Calculated properties

Q: What does HSE06 give for the potassium uranium oxide K₂UO₄ (I4/mmm) (+2% equibiaxial strain in (100))?
A: The calculated smallest direct gap is 4.077 eV.

Q: What does r2SCAN give for AgCuInGaSe4 (I-4) (+1% biaxial strain in the (100) plane)?
A: The calculated smallest direct gap is 0.301 eV.

Task: estimate the HSE06 result for BrClH₄Hg₂N₂ (Pmm2) (+1.2% equibiaxial strain in (001)).
Answer: calculated smallest direct gap 3.620 eV, hole mass (harmonic mean over directions) 0.868 m_e, energy relative to the unstrained cell 0.979 meV/atom and mean in-plane stress, positive in tension 0.617 GPa

Q: What does HSE06 give for Ba3Sc2Cu2O5S2 (I4/mmm) (+1% biaxial strain in the (110) plane, other dimensions held)?
A: The calculated smallest direct gap is 2.995 eV.
In experiments on unstrained Ba3Sc2Cu2O5S2 (I4/mmm), the band gap is 3.27 eV (powder, diffuse reflectance).

Q: What does r2SCAN give for ordered Mg₀.₅Zn₁.₅SnO₃ (P4mm)?
A: The calculated smallest direct gap is 1.946 eV.

Q: What does HSE06 give for Hg₂MgSTe₂ (Cm) (at 0.5 GPa)?
A: The calculated smallest direct gap is 0.871 eV.

Task: estimate the GW (G0W0 from r²SCAN) result for stannite Cu₂SiTe₄Zn (-1.5% equibiaxial strain in (110)).
Answer: calculated smallest direct gap 0.968 eV
Experimentally, unstrained Cu2SiTe4Zn (stannite, I-42m) has a band gap of 1.47 eV (300 K, direct).

Q: What does HSE06 give for ordered In₀.₆Al₀.₄As₀.₄Sb₀.₆ (Cm) (-2% equibiaxial strain in (001))?
A: The calculated smallest direct gap is 0.851 eV, the energy relative to the unstrained cell is 7.500 meV/atom and the mean in-plane stress, positive in tension is -1.998 GPa.